DFT results

1. CsTlClI (P4mm, tetragonal), (110) face, 6.8 Å film: r²SCAN calculated Eg^dir 3.880 eV
2. HfZrO4 (Pmmn, orthorhombic): PBE0@PBE calculated Eg^dir 7.024 eV
3. fluorite-type BaCl2, (110) face, 12.9 Å film: HSEsol calculated Eg^dir 5.903 eV
4. In2PSb (P3m1, trigonal), (11-20) face, 8.9 Å film: r²SCAN calculated Eg^dir 1.257 eV
5. HfSiC2 (R3m, rhombohedral): HSE06@PBE calculated Eg^dir 2.101 eV
6. CuPN2 (I-42d): HSE06 calculated Eg^dir 3.687 eV
7. MgCdS2 (R3m, rhombohedral), (11-20) face, 6.1 Å film: HSEsol calculated Eg^dir 3.382 eV
8. KO3Br (R3m, rhombohedral): PBE+D4 calculated Eg^dir 3.392 eV
9. Mg3ZnO4 (P4/mmm, tetragonal), (110) face, 6.3 Å film: PBE+D3(BJ) calculated Eg^dir 2.953 eV
10. Mg5ZnO6 (Cmmm, orthorhombic), (010) face, 19.0 Å film: HSE06 calculated Eg^dir 4.980 eV
11. Ge2SeTe (Cm), (010) surface, 6.1 Å film: r²SCAN calculated Eg^dir 1.043 eV
12. bridgmanite (MgSiO3) (Pnma, orthorhombic), (001) face, 4.8 Å film: PBEsol calculated Eg^dir 3.701 eV [measured: bulk MgSiO3 (enstatite, Pbca): band gap = 8.8 eV (300 K, normal-incidence specular reflectance)]
13. tetragonal HfO2, (100) face, 3.6 Å film: HSE06@PBE calculated Eg^dir 5.689 eV [measured: bulk HfO2 (monoclinic, P21/c): smallest direct gap = 5.61 eV (powder, 300 K, diffuse reflectance)]
14. rock-salt LiH, (110) face, 8.5 Å film: PBE calculated Eg^dir 3.204 eV
15. Ga2AlP2As (P3m1, trigonal), (11-20) face, 7.8 Å film: HSE06@PBE calculated Eg^dir 2.175 eV
16. AlInO3 (R3c, rhombohedral), (11-20) face, 5.2 Å film: HSE06@PBE calculated Eg^dir 3.111 eV
17. CdSe, (110) slab, about 13 Å thick, with S for the outermost Se: PBE+D4 calculated Eg^dir 1.141 eV
18. WMo2S6 (Cm): HSE06 calculated Eg^dir 1.458 eV
19. InAs (Pa-3), (001) surface, 11.3 Å film: HSE03 calculated Eg^dir 0.722 eV [measured: bulk InAs (zincblende, F-43m): band gap = 0.35 eV (300 K)]
20. GaPO4 (I-4): HSE06@PBE calculated Eg^dir 6.993 eV [measured: GaPO4 (P3121): band gap = 7.1 eV]
21. K2Se3 (Cmc2_1, orthorhombic), (110) face, 6.0 Å film: LDA calculated Eg^dir 1.321 eV
22. Be2BiI (P3m1, trigonal), (11-20) face, 4.1 Å film: r²SCAN (remark: doubtful: the cells may differ in a second way, such as a distortion that only some of them made, so their differences needn't come from the stated change) calculated Eg^dir 2.598 eV
23. WO2F2 (Cmcm, orthorhombic), 2D sheet, 3 layers: rev-vdW-DF2 calculated Eg^dir 3.651 eV
24. Li4AgCl5 (I4/mmm), (100) surface, 7.5 Å film: PBE calculated Eg^dir 3.092 eV